Calculated properties

Crystal & Space group & System & Functional & Remark & Result & experiment \\
\hline
AuBi3 & Pm-3m & - & LDA & doubtful & density of states within about 0.2 eV of the Fermi level 0.536 states/eV per atom; mean Fermi velocity 5.717 10⁵ m/s; energy relative to the Fm-3m structure -1.90 meV/atom & - \\
wurtzite CuI & P63mc & - & GGA-PBE & - & lowest optical phonon at the zone centre (negative if imaginary) 41.29 cm⁻¹ & - \\
In$_{2}$SiF$_{6}$ & Fm$\bar{3}$m, cubic & - & r²SCAN & - & volume 16.7 Å³ per atom & - \\
B1 scandium mononitride & - & +2.25% shear, axes [110] and [001] & PET-OMat-S (machine-learned potential) & without LO-TO splitting & highest zone-center phonon 280 cm⁻¹ & ScN (Fm-3m): highest zone-centre phonon 340.7 cm⁻¹ (film, spectroscopic ellipsometry) \\